Simulation summary

## Ni2Mo5Se13 (No. 187)
r²SCAN results
mean atomic volume: 21 Å³/atom

## RbMnTiO4 (P21/m)
r2SCAN+U+rVV10 results
mean atomic volume: 14 Å³/atom

## Li10Sm2Zn3 (No. 139)
r²SCAN results
remark: 4f moments left out
net magnetization: 0.0 μ_B/atom

## NaRa2OsO6 (R-3m)
r²SCAN results
remark: the crystal is unstable
reaction energy for O2 evolution: 5.11 eV per molecule

## NaMn2Cd2P3 (R3m)
r2SCAN+rVV10 results
largest site-resolved magnetic moment: 3.96 μB
saturation magnetization: 0.00 T
magnetic energy difference ΔE = E_other − E_FM (lowest-energy other order): -359 meV per magnetic atom

## SmOBr (No. 129)
optB86b-vdW results
remark: 4f levels left out
exfoliation energy (E_exf): 21.8 meV/Å^2
isolated-layer ionization energy IE (work function if metallic): 7.26 eV
calculated difference between the minimum direct gap and the fundamental band gap of the freestanding monolayer: 0.00 eV
calculated band gap increase from bulk to freestanding monolayer: 0.35 eV
vacuum-level shift from one side of a freestanding layer to the other: 0.00 eV

## CNSCl (No. 4)
r2SCAN+D4 results
mean atomic volume: 21 Å³/atom

## Ni2RhPtSi2 (No. 189)
r²SCAN results
shear elastic modulus: 61.9 GPa
Young's modulus E: 171 GPa

## ZnAlSbTe (No. 31)
HSE06 results
calculated VBM–CBM gap: 2.2 eV

## HgV2O6 (No. 80)
PBE results
mean atomic volume: 57 Å³/atom
measured: HgV2O6 (Pbca): volume = 11.81 Å³/atom (diffraction)

## BaAl4Se7 (Pc)
r2SCANh results
mean atomic volume: 27 Å³/atom
measured: volume = 25.32 Å³/atom (93 K, diffraction)

## CaCdSi2O4(OH)4 (No. 1)
r2SCAN+rVV10 results
ΔE_f: -2.2 eV per atom

## K3CrCl5 (No. 63)
r2SCAN+U+rVV10 results
mean atomic volume: 25 Å³/atom

## Co2TiGa (Fm-3m)
r²SCAN results
mean atomic volume: 12 Å³/atom
measured: volume = 12.47 Å³/atom (diffraction)

## NaPdPS4 (No. 140)
r2SCAN+rVV10 results
density ρ: 2.98 g cm⁻³
energy above the convex hull of competing phases: -13 meV per atom
E_coh: 3.72 eV per atom

## NiFeF6 (No. 14)
r2SCAN+U results
ΔE_f: -2.2 eV per atom

## RaMgCl4 (No. 88)
HSE06 results
calculated VBM–CBM gap: 6.5 eV

## Sr2CuTeO6 (No. 87)
r2SCAN+rVV10 results
calculated E_g^dir: 1.27 eV

## Co2MnO4 (Imma)
r2SCAN+U results
density ρ: 5.42 g cm⁻³
energy above the convex hull of competing phases: 10 meV per atom

## YAcF6 (No. 11)
r2SCAN+rVV10 results
mean atomic volume: 14 Å³/atom

## Na2Ca3Ta2O9 (No. 155)
HSE06 results
calculated VBM–CBM gap: 5.2 eV

## Tm2Ir5B4 (No. 69)
r²SCAN results
density ρ: 14.97 g cm⁻³
energy above the convex hull of competing phases: -31 meV per atom
density of states at the Fermi energy: 0.28 per eV per atom

## U2CP (P63/mmc)
r²SCAN results
density ρ: 11.05 g cm⁻³
energy above the convex hull of competing phases: 189 meV per atom
E_coh: 6.09 eV per atom
density of states at the Fermi energy: 0.35 per eV per atom

## PbBiAsTe (R3m)
r2SCAN+rVV10 results
ΔE_f: -0.2 eV per atom

## CsInI2 (No. 166)
r2SCAN+rVV10 results
ΔE_f: -1.1 eV per atom

## B2O3 (C2/c)
r2SCAN+rVV10 results
mean atomic volume: 10 Å³/atom
measured: B2O3 (P3121): volume = 9.05 Å³/atom (diffraction)

## ThTiI6 (No. 148)
r2SCAN+rVV10 results
mean atomic volume: 40 Å³/atom

## Lu5YCr2O12 (No. 1)
PBEsol results
density ρ: 8.28 g cm⁻³

## RbCr2OSe2 (No. 123)
r2SCAN+rVV10 results
density ρ: 5.03 g cm⁻³
energy above the convex hull of competing phases: 21 meV per atom
E_coh: 4.17 eV per atom
density of states at the Fermi energy: 0.31 per eV per atom

## La2GaAlO6 (No. 14)
r²SCAN results
high-frequency dielectric constant ε_∞ (r2SCAN): 4.50

## LiGa2BrCl6 (No. 43)
r2SCAN+rVV10 results
mean atomic volume: 32 Å³/atom

## C1b MnAuSn
r²SCAN results
shear elastic modulus: 28 GPa
Young's modulus E: 76 GPa